Within optPBE-vdW, LaAgGa2Al (I-4m2, #119) is found to have a density of states within about 0.4 eV of the Fermi energy of 0.304 states/eV per atom.
SrPdAuSn2 (Cmme, #67) was studied in SG4, where its density of states within about 0.4 eV of the Fermi energy equals 0.433 states/eV per atom.
Within HISS, N replacing O (NO) (next to 2 Ta) in Sr3Ta2TiO9 (P-3m1, #164) (11.1% N substitution) is found to have a density of states within about 0.4 eV of the Fermi energy of 0.157 states/eV per atom.
Se substituting for N in δ′-NbN (P63/mmc) (1 in 18) was studied in rev-vdW-DF2, where its density of states within about 0.4 eV of the Fermi energy equals 0.235 states/eV per atom.
A neutral P vacancy in rock-salt ScP (Fm-3m) (32-atom cell) was studied in optB88-vdW, where its density of states within about 0.4 eV of the Fermi energy equals 0.246 states/eV per atom.
Within SG4, Ti2WMoSe8 (Imm2, #44) is found to have a density of states within about 0.4 eV of the Fermi energy of 0.309 states/eV per atom.
Au replacing Fe (AuFe) (next to 7 Al and 3 Fe) in LaFe5Al7 (C2, #5) (on 1 of 10 sublattice sites) was studied in TM, where its density of states within about 0.4 eV of the Fermi energy equals 0.591 states/eV per atom, its spin polarisation of the electronic states near the Fermi level equals -21.72 %, its net spin magnetic moment per cell equals 16.48 Bohr magnetons and its largest local magnetic moment (spin contribution) equals 2.309 Bohr magnetons.
B20 nickel monosilicide was studied in vdW-DF3-opt2, where its density of states within about 0.4 eV of the Fermi energy equals 0.353 states/eV per atom.
C substituting for O (site 1 of 3) in Sr2Cu3O5 (Cmmm) (10% C) was studied in SCAN+rVV10, where its density of states within about 0.4 eV of the Fermi energy equals 0.301 states/eV per atom.
Within MS-PBEl, TiNb (I4/mmm) is found to have a density of states within about 0.4 eV of the Fermi energy of 1.638 states/eV per atom.
Within rev-vdW-DF2, HfCo2NiSi5 (P3m1, #156) is found to have a density of states within about 0.4 eV of the Fermi energy of 0.380 states/eV per atom.
Sc3Zn2In (P4/mmm, #123) was studied in vdW-DF-C09, where its density of states within about 0.4 eV of the Fermi energy equals 0.748 states/eV per atom.
Within DFT-PBEsol, C replacing O (CO) (3-fold site) in monoclinic barium bismuthate (C2/m, #12) (8.33% C substitution) is found to have a density of states within about 0.4 eV of the Fermi energy of 0.191 states/eV per atom.
Within WC, TiNbMo2Al12 (I4/mmm) is found to have a density of states within about 0.4 eV of the Fermi energy of 0.390 states/eV per atom.
As replacing S (AsS) (site 2 of 7) in Hf2Nb2S7Te (Cm, #8) (on 1 of 14 sublattice sites) was studied in DFT (LDA), where its density of states within about 0.4 eV of the Fermi energy equals 0.440 states/eV per atom.
A neutral vacant Y site (VY) (next to 1 P, 2 Pt and 3 Se) in Y8Pt3PSe4 (R-3m, #166) (simulation box of 32 atoms) was studied in DFT (r2SCAN), where its density of states within about 0.4 eV of the Fermi energy equals 0.553 states/eV per atom.
A neutral vacant Ti site (VTi) in TiW3 (Fm-3m, #225) (simulation box of 32 atoms) was studied in r2SCAN+SOC, where its density of states within about 0.4 eV of the Fermi energy equals 0.765 states/eV per atom.
Within rVV10, NpOI (P4/nmm, #129) (remark: doubtful) is found to have a density of states within about 0.4 eV of the Fermi energy of 1.454 states/eV per atom and a spin polarisation of the electronic states near the Fermi level of 99.98 %.
Within DFT-PBEsol, Ni8Sn2Sb (Immm, #71) is found to have a density of states within about 0.4 eV of the Fermi energy of 0.790 states/eV per atom.
Within hybrid DFT (HSE06), Sc3Ru2Co (C2/m, #12) is found to have a density of states within about 0.4 eV of the Fermi energy of 0.462 states/eV per atom.
Within DFT-PBEsol, Ge replacing In (GeIn) (site 1 of 2) in Pd3InAs (P1, #1) (on 1 of 6 sublattice sites) is found to have a density of states within about 0.4 eV of the Fermi energy of 0.388 states/eV per atom.
A neutral vacant Te site (VTe) (3-fold site) in Ti4SnTe8 (I-4m2, #119) (simulation box of 26 atoms) was studied in DFT (r2SCAN), where its density of states within about 0.4 eV of the Fermi energy equals 0.406 states/eV per atom, its spin polarisation of the electronic states near the Fermi level equals 58.77 %, its net spin magnetic moment per cell equals 7.263 Bohr magnetons and its largest local magnetic moment (spin contribution) equals 0.949 Bohr magnetons.
Hf4CuSi (P4/mcc, #124) was studied in DFT (r2SCAN), where its density of states within about 0.4 eV of the Fermi energy equals 0.895 states/eV per atom.
Within r2SCAN+SOC, Ca replacing Sr (CaSr) in SrPtPd2As (C2/m, #12) (on 1 of 6 sublattice sites) is found to have a density of states within about 0.4 eV of the Fermi energy of 0.444 states/eV per atom.
A neutral vacant Ta site (VTa) (next to 12 Co, 3 Ta and 1 W) in Ta2NbWCo8 (P3m1, #156) (simulation box of 36 atoms) was studied in DFT (r2SCAN), where its density of states within about 0.4 eV of the Fermi energy equals 1.072 states/eV per atom, its spin polarisation of the electronic states near the Fermi level equals -28.15 %, its net spin magnetic moment per cell equals 40.92 Bohr magnetons and its largest local magnetic moment (spin contribution) equals 1.796 Bohr magnetons.
A neutral W-on-Te antisite defect (WTe) (site 4 of 4) in Nb2WSe2Te4 (P3m1, #156) (simulation box of 36 atoms) was studied in hybrid DFT (HSE06), where its density of states within about 0.4 eV of the Fermi energy equals 0.370 states/eV per atom.
Within DFT (LDA), Bi replacing Sn (BiSn) (site 2 of 3) in Sn3Si8C3 (Cm, #8) (on 1 of 9 sublattice sites) is found to have a density of states within about 0.4 eV of the Fermi energy of 0.204 states/eV per atom.
Within r2SCAN-L, SrPd2InSi (P4/nmm) is found to have a density of states within about 0.4 eV of the Fermi energy of 0.532 states/eV per atom.
Si8C7Ge (Pmm2) was studied in hybrid DFT (HSE06), where its density of states within about 0.4 eV of the Fermi energy equals 0.054 states/eV per atom.
double perovskite Ba2FeWO6 (Fm-3m, #225) was studied in optB86b-vdW, where its density of states within about 0.4 eV of the Fermi energy equals 0.280 states/eV per atom, its spin polarisation of the electronic states near the Fermi level equals -99.84 % and its largest local magnetic moment (spin contribution) equals 3.644 Bohr magnetons. Measurements on Ba2FeWO6 (I4/m) find an ordered moment of 3.49 μB (for Fe, 10 K, neutron powder diffraction).
Within DFT-PBEsol, Mg substituting for Ag in Au5Ag (P4/mmm) (1 in 4) is found to have a density of states within about 0.4 eV of the Fermi energy of 0.295 states/eV per atom.
Within hybrid DFT (HSE06), YPtGa4 (Cmcm, #63) is found to have a density of states within about 0.4 eV of the Fermi energy of 0.225 states/eV per atom.